Computed values

crystal	space group	method	remark	E_f [eV/atom]	experiment
AgLiO	P63/mmc	LDA	-	-0.91	-
LuLiH2F2	R3m	SevenNet-l3i5+D3(BJ) (machine-learned potential)	-	-1.95	-
GeSi2C2Sn	Imm2, orthorhombic	PBEsol	-	0.20	-
Mg4Sb2O9	P-3c1, trigonal	PBE	-	-2.12	-
CdMn2ZnTe4	Pm	MACE-MPA-0 (machine-learned potential)	-	-0.31	-
beta-silicon nitride	-	LDA	doubtful: it includes the strain energy of another functional's geometry	-1.48	formation enthalpy -828 kJ/mol (powder, 298.15 K, fluorine combustion calorimetry)
GaAlSb2	Cm	LDA	doubtful: it includes the strain energy of another functional's geometry	0.04	-
Au2ZnSnO4	P-3m1	LDA	-	-0.91	-